Simulation summary

compound; symmetry; case; functional; remark; result; experimental value
InAl2PAs2; I-4m2; -; PBEsol; -; E_f -0.37 eV atom⁻¹; -
delta-TiH2; Fm-3m, #225; -; rSCAN; -; "D(E) averaged from about 0.2 eV below to about 0.2 eV above E_F 0.546 states/eV per atom; mean carrier speed at the Fermi energy 1.988 10⁵ m/s"; -
D022 TaAl3; -; pressure: 9 GPa; EAM (force field); -; mean atomic volume 15.6 Å^3/atom; TaAl3 (I4/mmm) at ambient pressure: volume = 15.75 Å³/atom (293 K, diffraction)
hcp K; -; -; PET-OMAD-S (machine-learned potential); -; mean atomic volume 71.0 Å^3/atom; K (Im-3m): volume = 71.77 Å³/atom (66 K, diffraction)
2H-AgAlO2; -; pressure: 4 GPa; PBEsol; -; volumetric change -2.241 %; -
TiHfCP; P3m1; -; PET-MAD-S 1.6 (machine-learned potential); -; "Hill shear modulus 86.08 GPa; Hill-averaged Young's modulus 220.3 GPa; second-order elastic constant C11 285.6 GPa; second-order elastic constant C12 73.51 GPa; second-order elastic constant C13 124.9 GPa; second-order elastic constant C33 288.1 GPa"; -
Ir; -; -; r2SCAN; -; "EPC constant λ 0.430; electronic mean free path at T = 300 K 8.525 nm"; electron–phonon coupling constant = 0.34 (by McMillan's formula, inverted McMillan formula from Tc and the Debye temperature)
LaPd; Cmcm; -; PET-OMAD-S (machine-learned potential); doubtful: it relaxed to a cell whose proportions differ from the given one's by over 8%; mean atomic volume 24.6 Å^3/atom; -
Au; -; (001)-plane biaxial strain: +1%; r2SCAN; -; electron-phonon resistivity at 300 K 2.9 μΩ-cm; unstrained Au (fcc, Fm-3m): resistivity = 2.35 μΩ cm (293 K)
PbH2; P4_2/mnm, #136; -; PBEsol; -; mean atomic volume 15.4 Å^3/atom; -
rock-salt RbF; Fm-3m; -; PBEsol; -; compression modulus 29 GPa; bulk modulus = 26.2 GPa (rocksalt, 293 K)
Ti2CuGa; P4/mmm, #123; fixed Ti2CuAl cell; PBEsol; -; "average nearest-neighbor distance 2.705 Å; average Ga-site bond length (12 nearest neighbors) 2.785 Å"; -
TaMo2; P-3m1, #164; -; LDA; -; "D(E) averaged from about 0.2 eV below to about 0.2 eV above E_F 0.501 states/eV per atom; mean carrier speed at the Fermi energy 7.576 10⁵ m/s"; -
VTaB2; P-6m2, #187; -; MACE-MPA-0 (machine-learned potential); -; wavenumber of the lowest-lying optical phonon at the Brillouin zone centre (negative if imaginary) 156.5 cm⁻¹; -
Ru2Si; P-62m, #189; -; PBEsol; -; "second-order elastic constant C33 408.2 GPa; second-order elastic constant C44 155.4 GPa; Voigt-Reuss-Hill Poisson ratio ν_VRH 0.322; longitudinal wave velocity of the polycrystalline aggregate 6.598 km/s; v_t (polycrystal) 3.381 km/s; Debye temperature from elastic constants 476.5 K"; -
wurtzite BN; -; (10-10)-plane biaxial strain: -1.2%; PBE; -; "strain energy E_s 6.177 meV/atom; mean in-plane normal stress in the tension-positive convention -12.78 GPa"; -
half-Heusler LiCdN; F-43m; -; LDA; -; mean atomic volume 12.1 Å^3/atom; -
zinc-blende InSb; F-43m; at 4 GPa; PBE; without LO-TO splitting; highest phonon wavenumber at q = 0 (without LO–TO splitting) 186 cm⁻¹; InSb (zincblende, F-43m) at ambient pressure: highest zone-centre phonon = 179.6 cm⁻¹ (300 K, polarized micro-Raman)
RuRh; R-3m, #166; -; RPBE; -; "D(E) averaged from about 0.2 eV below to about 0.2 eV above E_F 1.114 states/eV per atom; mean carrier speed at the Fermi energy 5.754 10⁵ m/s"; -
NiAs-type PtSn; P6_3/mmc, #194; pressure: 6 GPa; PBEsol; -; volumetric change -3.659 %; -
ZnSe; -; (001)-plane biaxial strain: +1%; GW (G₀W₀@PBE); -; calculated lowest direct bandgap 2.290 eV; unstrained ZnSe (F-43m): band gap = 2.7 eV (bulk)
rocksalt ZrN; Fm-3m, #225; pressure: 5 GPa; RPBE; -; mean atomic volume 12.1 Å^3/atom; ZrN (Fm-3m) at ambient pressure: volume = 11.99 Å³/atom (diffraction)
RhAl; P3m1; -; r2SCAN; -; "ρλ figure of merit for basal-plane transport 5.817 10⁻¹⁶ Ω m²; ρ_0λ along c 20.83 10⁻¹⁶ Ω m²"; -
3C-SiC; -; (110)-plane biaxial strain: +4.5%; PET-OMat-S (machine-learned potential); -; "strain energy E_s 65.00 meV/atom; mean in-plane normal stress in the tension-positive convention 20.31 GPa"; -
half-Heusler LiMgAs; -; -; r2SCAN+rVV10; -; orientationally averaged effective hole mass (harmonic average) 0.328 m₀; -
AlB2-type MgB2; P6/mmm; -0.8% uniaxial strain along [0001]; r2SCAN; -; mean atomic volume 9.5 Å^3/atom; unstrained MgB2 (P6/mmm): volume = 9.68 Å³/atom (diffraction)
cubic Na3Sb; -; -; MS2; -; orientationally averaged effective hole mass (harmonic average) 0.260 m₀; -
TiO; P6_3/mmc, #194; -; PET-OMAD-S (machine-learned potential); -; compression modulus 235 GPa; -
LaB6; Pm-3m, #221; pressure: 10 GPa; WC; -; calculated band gap 0.00 eV; -
AlAs; -; -; GFN1-xTB (tight binding); -; mean atomic volume 21.7 Å^3/atom; volume = 22.67 Å³/atom (diffraction)
MgZnO2; P-6m2, #187; (0001)-plane biaxial strain: -2%; PBEsol; -; "wavenumber of the lowest-lying optical phonon at the Brillouin zone centre (negative if imaginary) 146.0 cm⁻¹; direction-averaged lattice contribution to the thermal conductivity at 300 K 23.74 W/(m K); phonon thermal conductivity perpendicular to the c-axis at 300 K 20.26 W/(m K); lattice thermal conductivity κ_L along c at 300 K 30.70 W/(m K); isotropic average of the lattice thermal conductivity tensor at 300 K in the absence of isotopic disorder 24.82 W/(m K)"; -
α-Ti; -; -; revTPSS; -; mean atomic volume 16.9 Å^3/atom; volume = 17.64 Å³/atom (diffraction)